DFT results

r²SCAN predicts that AgGaS2 (P3m1) (+3% strain along the [11-20] axis, no transverse cell relaxation) has a computed E_g of 1.02 eV. In the lab, unstrained AgGaS2 (I-42d) shows a band gap of 2.7 eV (300 K, thermal gap).
r²SCAN+D3(BJ) gives As8Te3 (R-3m) (-4.5% equibiaxial strain in (0001)) a unit cell dimension a of 3.708 Å, a cell parameter along the c axis of 65.83 Å, a theoretical density of 6.243 g/cm^3, an average distance from each atom to its closest neighbor of 2.632 Å, a shortest Te nearest-neighbour distance of 2.748 Å and a maximum distance from Te to its first-shell neighbors of 2.916 Å.
PBEsol gives ordered Mg0.375Cd0.25Zn0.375O (Cm) a cell volume per atom of 12.9 Å^3/atom.
PBEsol gives NiRhCu6 (P4/mmm) a DOS near E_F (about ±0.2 eV) of 0.744 states/eV per atom.
r²SCAN predicts that Cl5H2In (P1) (fixed H2GaCl5 cell) has a computed E_g^dir of 4.172 eV.
r²SCAN gives SnS2 (R-3m) a computed E_g^dir of 1.801 eV. When SnS2 (CdI2 type, P-3m1) is measured, the smallest direct gap is 2.88 eV (single crystal, forbidden direct transitions, optical absorption).
PBEsol+DMFT gives Te2V (P6_3mc) (+2.25% equibiaxial strain in (0001)) a highest long-lived on-site d-electron moment in the paramagnetic (PM) phase of 1.008 Bohr magnetons, a max. d-shell μ_inst of 2.136 Bohr magnetons and a quasiparticle mass renormalisation of 1.992.
WC gives AgAuIn2Ni (P3m1) (uniaxially strained by -3% along [11-20]) a DOS near E_F (about ±0.2 eV) of 0.475 states/eV per atom.
PBEsol predicts that BeCu4Ge2Se6Te2Zn (Pm) (+1.6% equibiaxial strain in (001)) has a cell volume per atom of 22.4 Å^3/atom.
BLYP predicts that Ti4RuFe3 (I4/mmm) (-1.5% biaxial strain in the (001) plane) has a DOS near E_F (about ±0.4 eV) of 0.510 states/eV per atom.
HSE06 predicts that CdNa2STe (P3m1) has a computed E_g of 2.27 eV.
vdW-DF gives Nb3CrAl2C2 (P3m1) a DOS near E_F (about ±0.2 eV) of 0.439 states/eV per atom.
rVV10 gives PtSe2TaTe2 (P-3m1) a single-crystal elastic constant C33 of 37.36 GPa, a single-crystal elastic constant C44 of 16.75 GPa and a polycrystalline Poisson's ratio ν (Hill average) of 0.261.
r²SCAN predicts that ordered InP0.5Sb0.5 (P-4m2) (at 1.5 GPa) has a relative volume change of -2.405 %.
r²SCAN+rVV10 gives Pd3SnSSe4 (P3m1) a ΔH_f of -0.31 eV per atom.
PBEsol gives Cl3NaSn (Cm) a G_Hill of 6.64 GPa, an isotropic Young's modulus in the Voigt–Reuss–Hill (VRH) scheme of 17.39 GPa, a polycrystalline Poisson's ratio ν (Hill average) of 0.309, an aggregate compressional wave velocity V_P of 2.906 km/s and a transverse elastic wave velocity in the polycrystal of 1.528 km/s.
BEEF-vdW predicts that NiPt5Si6 (C2/m) (remark: doubtful: it includes the strain energy of another functional's geometry) has a ΔH_f of -0.39 eV per atom.
r²SCAN predicts that ordered InP0.6Sb0.4 (Imm2) has a cell volume per atom of 29.2 Å^3/atom.
r²SCAN+D3(BJ) gives C12H10CuN12 (P-1) (-0.75% biaxial strain in the (001) plane) a cell volume per atom of 10.3 Å^3/atom. When unstrained C12H10CuN12 (P-1) is measured, the volume is 10.92 Å³/atom (293 K, diffraction).
rev-vdW-DF2 gives a sheet of AlSe (-1% biaxial strain in its plane) an E(ε) − E(0) of 1.821 meV per atom and a mean in-plane 2D stress (positive = tensile) of -0.981 N/m.
HSE06 gives FePd9Ti2 (P4/mmm) a net magnetization of 0.39 μB/atom.
SevenNet-0 (machine-learned potential) predicts that SrMn7O12 (Im-3) (-1% biaxial strain in the (001) plane) has an E(ε) − E(0) of 0.831 meV per atom and a mean in-plane normal stress in the tension-positive convention of -1.255 GPa.
r²SCAN gives Fe7Pt (Pmmm) (fixed Fe7Ni cell) an average distance from each atom to its closest neighbor of 2.435 Å and an average nearest-neighbor distance at the 8-coordinate Pt site of 2.513 Å.
SevenNet-0 (machine-learned potential) predicts that ordered SnS1.25Te0.75 (P3m1) (remark: doubtful: it includes the strain energy of another functional's geometry) has a ΔH_f of -0.26 eV per atom.
HSE06 gives TlMgSbBr6 (P312) a unit cell dimension a of 7.104 Å, a cell parameter along the c axis of 7.422 Å, a theoretical density of 4.249 g/cm^3, an average distance from each atom to its closest neighbor of 2.778 Å, a shortest Sb nearest-neighbour distance of 2.808 Å and a maximum distance from Sb to its first-shell neighbors of 2.808 Å.
MACE-MPA-0 (machine-learned potential) gives AlLa2Si2 (Immm) a G_Hill of 49.80 GPa, an isotropic Young's modulus in the Voigt–Reuss–Hill (VRH) scheme of 119.8 GPa, a polycrystalline Poisson's ratio ν (Hill average) of 0.203, an aggregate compressional wave velocity V_P of 5.069 km/s, a transverse elastic wave velocity in the polycrystal of 3.096 km/s and a Debye characteristic temperature from elastic data of 357.6 K.
r²SCAN gives CNVW (P3m1) (uniaxially strained by -0.8% along [1-100]) a computed E_g of 0.00 eV.
PBEsol gives AsCoRu (F-43m) a cell volume per atom of 14.0 Å^3/atom.
DSH gives CsF6LiZr (P312) (+3% equibiaxial strain in (0001)) a computed E_g of 13.14 eV.
PBEsol predicts that Mn2AlZn (P4/mmm) has a DOS near E_F (about ±0.2 eV) of 0.590 states/eV per atom, a ⟨v_F⟩ of 2.716 10⁵ m/s, a DOS spin polarization near E_F of -57.87 %, a maximum spin magnetic moment on a single atom of 2.315 Bohr magnetons, a magnetocrystalline anisotropy energy (positive for an easy axis) of -0.028 meV per atom and a uniaxial magnetocrystalline anisotropy constant K_u (positive for easy axis) of -0.359 MJ/m³.
r²SCAN-L predicts that Co2MoTi (I-4m2) (at 10 GPa) has a DOS near E_F (about ±0.2 eV) of 1.005 states/eV per atom and a ⟨v_F⟩ of 2.606 10⁵ m/s.
HSE06 gives HfZrTi2Ni2Ru2 (P-4m2) a lowest zone-center optical phonon frequency (negative if imaginary) of 26.86 1/cm.